Computed values

formula	space group	system	functional	remark	result	experiment
TaTi2KO6	P4mm	5 GPa	PBE	not the ground state	lattice constant a 3.901 Å; lattice constant c 8.111 Å; density 5.540 g/cm³; mean distance to the nearest neighbour 1.997 Å; shortest distance from K to its first shell of neighbours 2.669 Å; longest distance from K to its first shell of neighbours 2.770 Å	-
InScYN3	P3m1	(0001) in-plane biaxial strain of -3%	PBE	-	lattice constant a 3.255 Å; lattice constant c 8.169 Å; density 6.441 g/cm³; mean distance to the nearest neighbour 2.295 Å; shortest distance from In to its first shell of neighbours 2.318 Å; longest distance from In to its first shell of neighbours 2.348 Å	-
Ta2NbZrSi4	Pmmm	3 GPa	PBEsol	-	lattice constant a 3.592 Å; lattice constant b 4.623 Å; lattice constant c 7.533 Å; density 8.739 g/cm³; mean distance to the nearest neighbour 2.592 Å; shortest distance from Si to its first shell of neighbours 2.570 Å	-
Sr2GeMnO6	P-3m1	-	PBEsol	not the ground state	lattice constant a 5.437 Å; lattice constant c 4.829 Å; density 5.357 g/cm³; mean distance to the nearest neighbour 2.062 Å; shortest distance from Mn to its first shell of neighbours 1.895 Å; longest distance from Mn to its first shell of neighbours 1.895 Å	-
NiCoSi4	R-3m	+1.5% uniaxial deformation along [0001]	PBEsol	-	lattice constant a 3.756 Å; lattice constant c 18.76 Å; density 4.999 g/cm³; mean distance to the nearest neighbour 2.299 Å; shortest distance from Ni to its first shell of neighbours 2.323 Å; longest distance from Ni to its first shell of neighbours 2.367 Å	-
GeSi5N8	Pm	(001) in-plane biaxial strain of -0.8%	PBE	-	lattice constant a 7.660 Å; lattice constant b 2.932 Å; lattice constant c 7.759 Å; density 3.558 g/cm³; mean distance to the nearest neighbour 1.745 Å; shortest distance from N to its first shell of neighbours 1.724 Å	-
Ti4CN3	Pmmm	-	PBEsol	-	lattice constant a 2.987 Å; lattice constant b 4.223 Å; lattice constant c 11.96 Å; density 5.404 g/cm³; mean distance to the nearest neighbour 2.104 Å; shortest distance from C to its first shell of neighbours 2.097 Å	-
In4SeS3	Pm	-	PBEsol	-	lattice constant a 4.423 Å; lattice constant b 3.993 Å; lattice constant c 10.77 Å; density 5.541 g/cm³; mean distance to the nearest neighbour 2.542 Å; β of the conventional cell 90.31 °	-
α-quartz silica	-	(0001) in-plane biaxial strain of -2%	PBEsol	-	lattice constant a 4.859 Å; lattice constant c 5.473 Å; density 2.674 g/cm³; mean distance to the nearest neighbour 1.620 Å; shortest distance from O to its first shell of neighbours 1.620 Å; longest distance from O to its first shell of neighbours 1.625 Å	unstrained SiO2 (P3121): a = 4.921, c = 5.416 Å (diffraction); unstrained SiO2 (β-quartz (low-temperature form, trigonal), P3121): density = 2.65 g/cm³ (293 K)
TiTaGe2	Pmm2	-	PBEsol	-	lattice constant a 2.957 Å; lattice constant b 4.215 Å; lattice constant c 5.160 Å; density 9.659 g/cm³; mean distance to the nearest neighbour 2.706 Å; shortest distance from Ge to its first shell of neighbours 2.697 Å	-
CuMnHfP	I41/amd	-	PBE	-	lattice constant a 3.667 Å; lattice constant c 33.72 Å	-
lautite (CuAsS)	-	-	PBE	-	lattice constant a 11.43 Å; lattice constant b 3.830 Å; lattice constant c 5.471 Å; density 4.729 g/cm³; mean distance to the nearest neighbour 2.299 Å	a = 11.347, b = 3.753, c = 5.453 Å (298 K, diffraction, on the paper's own axes); CuAsS (lautite, Pna21): density = 4.9 g/cm³ (measured)